Simulation summary

At the LDA level, a 2D form of FeI2 (iron diiodide) shows a net magnetic moment of 1.33 μB per atom.

According to LDA, FeCoPtNi (space group Pmmm) has a net magnetic moment of 1.39 μB per atom. Experimentally, Fe0.25Co0.25Ni0.25Pt0.25 (alloy, Fm-3m) has a saturation moment per atom of 1.456 μB (50 K, isothermal magnetization curve).